Y2Sc2GaN5 (R3m), neutral missing Y atom (v_Y) (site 2 of 2), 30-atom cell, from the pure elements by DFT-PBEsol (remark: doubtful) → defect formation energy 8.69 eV
Hf2Zr2CN (Cmmm), (1 0 0) face, 3.8 Å film by r2SCAN+SOC (remark: doubtful: it includes the strain energy of another functional's geometry) → E_surf 2.25 J m⁻²
LiSrP (P63/mmc), (11-20) face, 8.7 Å film by TASK → E_vac − E_VBM 3.05 eV
CuAlCl4 (I-4) by r2SCAN0 → calculated largest spacing between adjacent energy levels near the Fermi level 5.719 eV, calculated HOMO-LUMO gap 5.719 eV [measured: CuAlCl4 (P-42c): optical gap 4.39 eV (powder, diffuse reflectance)]
BaCu2GeSe4 (P3121), Hg at the Cu position (Hg_Cu), 1 in 6 by TASK → calculated HOMO-LUMO gap 0.000 eV
Ag5In4 (P-1), (0 0 1) face, 8.8 Å film by hybrid DFT (HSE06) (remark: doubtful: it includes the strain energy of another functional's geometry) → E_surf 0.68 J m⁻²
W3RuIr2 (P4/mmm) by HISS → D(E) averaged from about 0.2 eV below to about 0.2 eV above E_F 0.451 states/eV per atom
SrHF (P4/nmm), (1 0 1) face, 13.3 Å film by hybrid DFT (HSE06) → E_vac − E_VBM 5.36 eV
ordered Mg0.5Cd0.5Te (Pmc21), Se at the Te position (Se_Te) (site 1 of 2), 12.5% Se by SOGGA11-X → calculated largest spacing between adjacent energy levels near the Fermi level 3.795 eV, calculated HOMO-LUMO gap 3.795 eV
Ni6AuIn3Sn2 (Pmm2) by DFT (r2SCAN) → lattice constant a 4.327 Å, cell length b 5.198 Å, unit-cell parameter c 8.967 Å
B2NP (Pmc21), (1 1 0) face, 12.5 Å film by WC → E_vac − E_VBM 5.12 eV
Cu2In2SiS6 (Cc), neutral In-on-Si antisite, 44-atom cell, from the pure elements by DFT (r2SCAN) → defect formation energy 2.06 eV